Computed values

ThTiBr<sub>4</sub>Cl<sub>4</sub> (space group I-4, tetragonal) / r2SCAN+rVV10 / ΔE<sub>f</sub> -1.81 eV/atom
Ru<sub>2</sub>BH (space group P6<sub>3</sub>/mmc, hexagonal) / DFT-PBEsol / ΔE<sub>f</sub> -0.13 eV/atom
LaCo<sub>3</sub>O<sub>6</sub> (space group C2/m, monoclinic) / r2SCAN+U / ΔE<sub>f</sub> -1.88 eV/atom
Ti<sub>2</sub>Mo<sub>3</sub>H<sub>2</sub> (space group I4/mmm, tetragonal) / DFT (r2SCAN) / ΔE<sub>f</sub> -0.25 eV/atom
LiCeON (space group P4/nmm) / r2SCAN+rVV10 / ΔE<sub>f</sub> -2.02 eV/atom
Li<sub>2</sub>RhH<sub>3</sub> (space group Immm, orthorhombic) / DFT-PBEsol / ΔE<sub>f</sub> -0.46 eV/atom
L-SbOF (space group Pnma, orthorhombic) / r2SCAN+D4 / ΔE<sub>f</sub> -1.90 eV/atom
Li<sub>2</sub>PbSnF<sub>6</sub> (space group R3m, rhombohedral) / DFT (r2SCAN) / ΔE<sub>f</sub> -2.74 eV/atom
Li<sub>2</sub>HgGeSe<sub>4</sub> (space group Pmn2<sub>1</sub>, orthorhombic) / DFT (r2SCAN) / ΔE<sub>f</sub> -0.77 eV/atom
K2ZnF4 (space group I4/mmm) / rev-vdW-DF2 / ΔE<sub>f</sub> -2.73 eV/atom
Zr(SCN)2Cl2 (space group P-1) / r2SCAN+D4 / ΔE<sub>f</sub> -0.71 eV/atom
AuBe<sub>12</sub> (space group I4/mmm, tetragonal) / DFT-PBE / ΔE<sub>f</sub> 0.07 eV/atom
La3Th5P8 (space group R-3m) / DFT (r2SCAN) / ΔE<sub>f</sub> -1.79 eV/atom
Li2CeBr4Cl2 (space group C2/m) / r2SCAN+rVV10 / ΔE<sub>f</sub> -1.88 eV/atom
LiGe2N3 (space group Cmc21) / DFT-PBEsol / ΔE<sub>f</sub> -0.43 eV/atom
CaAlNbO<sub>5</sub> (space group C2/c, monoclinic) / r2SCAN+rVV10 / ΔE<sub>f</sub> -3.25 eV/atom
Co3NbO6 (space group R3) / r2SCAN+rVV10 / ΔE<sub>f</sub> -1.79 eV/atom
K<sub>2</sub>NaAlH<sub>6</sub> (space group Fm-3m, cubic) / DFT (r2SCAN) / ΔE<sub>f</sub> -0.35 eV/atom
SrCa(TeO<sub>3</sub>)<sub>2</sub> (space group P2<sub>1</sub>/m, monoclinic) / DFT (r2SCAN) / ΔE<sub>f</sub> -2.09 eV/atom
Cs<sub>3</sub>AgAuI<sub>5</sub> (space group Cc, monoclinic) / DFT (r2SCAN) / ΔE<sub>f</sub> -1.13 eV/atom
B4 MgS / DFT (r2SCAN) / ΔE<sub>f</sub> -1.65 eV/atom; vs experiment: MgS (Fm-3m): formation enthalpy = -347 kJ/mol, or -1.8 eV/atom (298 K)
epsilon-TiO / r2SCAN+rVV10 / ΔE<sub>f</sub> -2.87 eV/atom; vs experiment: TiO (Fm-3m): formation enthalpy = -518.4 kJ/mol (298 K, nonstoichiometric compound)
Zr2CN (space group P4/mmm) / DFT (r2SCAN) / ΔE<sub>f</sub> -1.52 eV/atom
Zn2Ge3P4 (space group I41/amd) / DFT (r2SCAN) / ΔE<sub>f</sub> -0.22 eV/atom
Nd<sub>4</sub>Ti<sub>3</sub>O<sub>12</sub> (space group R-3, rhombohedral) / DFT (r2SCAN) / ΔE<sub>f</sub> -3.59 eV/atom
BaCaMg<sub>4</sub>Bi<sub>4</sub> (space group P2/m, monoclinic) / r2SCAN+rVV10 / ΔE<sub>f</sub> -0.73 eV/atom
CdAl2SnSb4 (space group I-42m) / r2SCAN+rVV10 / ΔE<sub>f</sub> -0.14 eV/atom
famatinite (Cu<sub>3</sub>SbS<sub>4</sub>) / hybrid DFT (HSE06) / ΔE<sub>f</sub> -0.33 eV/atom; vs experiment: formation enthalpy = -248 kJ/mol (powder, 298 K, EMF)
KBiTe2 (space group R-3m) / hybrid DFT (HSE06) / ΔE<sub>f</sub> -0.68 eV/atom
Sr<sub>2</sub>NbO<sub>3</sub>N (space group Cc, monoclinic) / r2SCAN+rVV10 / ΔE<sub>f</sub> -2.73 eV/atom
CsRbSnClF3 (space group Pnma, no. 62) / r2SCAN+rVV10 / ΔE<sub>f</sub> -2.60 eV/atom
SrAcIn (space group I4mm) / DFT-PBEsol / ΔE<sub>f</sub> -0.26 eV/atom